{"formula": "AgAlTeS(110) slab", "sg": "#9", "xc": "r²SCAN", "specific surface energy [J/m^2]": 0.35}
{"formula": "Mo2NiP(012) slab", "sg": "#11", "case": "treated as non-magnetic", "xc": "r²SCAN", "work function φ [eV]": 4.70}
{"formula": "Mg6Se5S", "sg": "C2/m", "case": "Al on Mg's site", "xc": "the study of a defect in HSE06 (with r2SCAN's lattice and size correction)", "donor level below the CBM (HSE06) [eV]": 0.23, "defect acceptor charge transition level (CTL) relative to EV from the HSE06 hybrid functional [eV]": 2.63, "deepest defect transition level measured from the nearer of the VBM and CBM (HSE06) [eV]": 0.23}
{"formula": "BaY7Mo8F48", "sg": "#148", "xc": "r²SCAN", "cell volume per atom [Å^3/atom]": 17.7}
{"formula": "Ca2HfO4", "sg": "Pbca", "xc": "r²SCAN", "total magnetic moment per atom [μB/atom]": 0.00}
{"formula": "Zr6NiSb2(10-10) slab", "sg": "#189", "case": "treated as non-magnetic", "xc": "r²SCAN", "specific surface energy [J/m^2]": 1.64}
{"formula": "α-strontium pyrovanadate", "sg": "#2", "xc": "HSE06", "calculated direct band gap [eV]": 5.10, "lab value": "band gap = 2.97 eV (powder, UV-visible absorption edge)"}
{"formula": "pentacopper silicide", "sg": "#189", "xc": "r2SCAN+rVV10", "bulk modulus B [GPa]": 173}
{"formula": "TiSn2O6", "sg": "#136", "xc": "DD-RSH-CAM with spin-orbit coupling", "calculated excess of the smallest direct bandgap over the fundamental bandgap at the DD-RSH-CAM level [eV]": 0.00}
{"formula": "Sc5Ge2(20-1) slab", "sg": "#15", "xc": "r²SCAN", "remark": "on (20−1), next to Sc", "r2SCAN E_act for NH3_ads dissociation [eV]": 0.70, "energy of the NH3 dissociation transition state with the r2SCAN functional [eV]": -0.613, "r2SCAN dissociative adsorption energy of NH3 (adjacent fragments) [eV]": -2.98}
{"formula": "h-ditungsten trinitride(0001) slab", "xc": "r²SCAN", "remark": "on (0001), next to N", "r2SCAN dissociative adsorption energy of H2 (adjacent fragments) [eV]": -3.19}
{"formula": "Mn2VO5", "sg": "C2/c", "case": "(10-1) surface", "xc": "r2SCAN+U", "adsorption energy E_ads of H2O on a surface metal or metalloid cation [eV]": -1.16, "adsorption energy E_ads of NH3 on a surface metal or metalloid cation [eV]": -1.28, "E_ads(H2O) − E_ads(NH3) on a metal or metalloid ion [eV]": 0.12}
{"formula": "ZrNi4Ge2", "sg": "P42/mnm", "case": "(110) surface, no spin", "xc": "r²SCAN", "specific surface energy [J/m^2]": 1.93}
{"formula": "TaCoOs", "sg": "#194", "xc": "r²SCAN", "bulk modulus B [GPa]": 295}
{"formula": "Bi16Ti15SiO56", "sg": "#2", "xc": "r²SCAN", "formation energy from the elements [eV atom⁻¹]": -2.37}
{"formula": "Hf2NbSi2", "sg": "#127", "xc": "r²SCAN", "shear modulus of elasticity [GPa]": 118, "elastic modulus (E) [GPa]": 286}
{"formula": "Y5Si4(011) slab", "sg": "#14", "xc": "r²SCAN", "work function φ [eV]": 3.51}
{"formula": "Y2AgSe", "sg": "#63", "xc": "r²SCAN", "mass density [g/cm^3]": 6.17, "energy above the convex hull of competing phases [meV/atom]": -7, "atomization energy per atom [eV atom⁻¹]": 4.59, "total DOS at the Fermi energy [per eV per atom]": 0.50}
{"formula": "In3Se4", "sg": "#166", "xc": "vdW-DF3-opt2", "mass density [g/cm^3]": 6.19, "energy above the convex hull of competing phases [meV/atom]": -15, "total DOS at the Fermi energy [per eV per atom]": 0.16}
{"formula": "Mg2GeN2(100) slab", "sg": "#135", "xc": "PBEsol", "work function φ [eV]": 4.18}
{"formula": "LaSbO3", "sg": "P21/m", "xc": "G0W0 from r2SCAN", "calculated difference between the direct and fundamental G0W0 band gaps without excitonic effects [eV]": 0.05}
{"formula": "Fe(C2H2N9)2·4H2O", "sg": "#14", "xc": "r2SCAN+rVV10", "formation energy from the elements [eV atom⁻¹]": -0.22}
{"formula": "Zr30AlSn18Si5", "sg": "#166", "xc": "r²SCAN", "formation energy from the elements [eV atom⁻¹]": -0.76}
{"formula": "Zr8C4O3", "sg": "#12", "case": "Cl interstitial defect (Cl_i)", "xc": "r²SCAN", "remark": "with one O atom pushed out of its site", "volume occupied by a single inserted Cl atom [Å^3]": 12.5}